DFT results

Q: What does r²SCAN+rVV10 give for C10H10AuCl5N2 in Ibam?
A: The volume is 12.7 Å³/atom.

Q: What does r2SCAN give for Ti2MnPt in P4/mmm?
A: The volume is 14.3 Å³/atom.

Task: estimate the r2SCAN result for NaBa4B10O18BrF2 in P21/c.
Answer: volume 12.4 Å³/atom
As measured, it has a volume of 12.35 Å³/atom (296 K, diffraction).

Q: What does r²SCAN+rVV10 give for Na2(OH)F in P21/m?
A: The volume is 10.8 Å³/atom.

Q: What does r²SCAN+U give for UNb2O6 in C2/m?
A: The volume is 13.2 Å³/atom.

Task: estimate the r2SCAN result for NbVWMo in F-43m.
Answer: volume 15.6 Å³/atom

Q: What does r2SCAN give for Sc₂HfNbN₄ (scandium hafnium niobium nitride) in P2/m?
A: The volume is 11.2 Å³/atom.

Q: What does r2SCAN give for KNaLi₂(SO₄)₂ in P2₁2₁2₁?
A: The volume is 12.9 Å³/atom.